Simulation summary

NiTiZr4 (space group P4/mcc) by r2SCAN → volume 20.2 Å³/atom
PdRh4B2 (space group Ima2) by r2SCAN → volume 12.2 Å³/atom
Ca3PBr3 (space group P21/m) by r2SCAN+rVV10 → volume 29.1 Å³/atom
C19H18O2 (space group Cc) by r2SCAN+rVV10 → volume 8.9 Å³/atom
RbIO3 (space group R3m) by r2SCAN → volume 18.7 Å³/atom; vs experiment: RbIO3 (Pm-3m): volume = 18.47 Å³/atom (diffraction)
Cu2CeNa2Se4 (space group C2/m) by r2SCAN → volume 22.7 Å³/atom
Al3Er2Ge4 (space group Cmce) by r2SCAN → volume 18.9 Å³/atom
SrI2 (space group Pbca) by r2SCAN+rVV10 → volume 41.2 Å³/atom; vs experiment: volume = 41.45 Å³/atom (diffraction)
RuCaLi2F8 (space group Cmmm) by r2SCAN → volume 12.3 Å³/atom
Mn2TlRb3Cl9 (space group P-3m1) by r2SCAN+U+rVV10 → volume 27.6 Å³/atom
FeGeMoO6 (space group P42nm) by r2SCAN+U → volume 10.3 Å³/atom
PtKH2Cl8 (space group P-1) by r2SCAN+rVV10 → volume 23.2 Å³/atom
D03 GaFe3 by r2SCAN → volume 12.2 Å³/atom; vs experiment: GaFe3 (Pm-3m): volume = 12.67 Å³/atom (diffraction)
Mn2NiTl3F9 (space group P-3m1) by r2SCAN+U → volume 14.7 Å³/atom
Au5Pd6V (space group Immm) by r2SCAN → volume 15.9 Å³/atom
Ir3Fe5 (space group Cmmm) by r2SCAN → volume 13.2 Å³/atom
Nb2TiB6 (space group P6/mmm) by r2SCAN → volume 9.0 Å³/atom
Zn2Pd2Hf (space group C2/c) by r2SCAN → volume 15.5 Å³/atom
ThMnRa2O6 (space group Fm-3m) by r2SCAN+U → volume 15.3 Å³/atom
Pt2Te4Cl (space group R-3m) by r2SCAN+rVV10 → volume 24.9 Å³/atom
MnP2O7 (space group P21/c) by r2SCAN+U → volume 11.9 Å³/atom
Ni3ScLa2Ge4 (space group P-4m2) by r2SCAN → volume 18.6 Å³/atom
AuLi2 (space group Pnma) by r2SCAN → volume 15.4 Å³/atom
Ag6MoF12 (space group R-3) by r2SCAN → volume 15.7 Å³/atom